DFT results

According to MACE-MPA-0 (machine-learned potential), KAg2PO4 (space group I-42m) has a mean atomic volume of 15.3 A^3/atom.
At the PBEsol level, Mg2AlSbN4 (space group Pmn21) (-1.5% uniaxial strain parallel to [001]) shows a mean atomic volume of 12.5 A^3/atom.
At the PBEsol level, HfCo8 (space group I4/mmm) (spins antiparallel between neighbouring (001) planes) shows a mean atomic volume of 10.9 A^3/atom.
According to LDA, NaAc2OsSe6 (space group Fm-3m) has a mean atomic volume of 24.0 A^3/atom.
According to WC, Ga2AlP3 (space group Cm) (at 3 GPa) has a mean atomic volume of 19.9 A^3/atom.
According to SevenNet-0 (machine-learned potential), Cu2CdHfSe4 (space group Fmm2) has a mean atomic volume of 25.2 A^3/atom.
According to r2SCAN+D3(BJ), WMoSSe2Te (space group P3m1) (+1% biaxial strain in the (0001) plane) has a mean atomic volume of 21.3 A^3/atom.
At the rev-vdW-DF2 level, MoVTe4 (space group P-3m1) (+1% (0001) biaxial strain) shows a mean atomic volume of 25.5 A^3/atom.
At the HSE06 level, BaCaCuZn4Ge3 (space group P-4m2) (-3% biaxial strain in the (001) plane) shows a mean atomic volume of 19.5 A^3/atom.
At the PBEsol level, AlB5N6 (space group P3m1) (at 6 GPa) shows a mean atomic volume of 6.5 A^3/atom.
According to HSE06, Y6WO12 (space group R-3) has a mean atomic volume of 13.4 A^3/atom. Measurements on it find a volume of 13.48 Å³/atom (diffraction).
At the PET-OMat-S (machine-learned potential) level, CoPtPd2Si5 (space group P3m1) shows a mean atomic volume of 15.5 A^3/atom.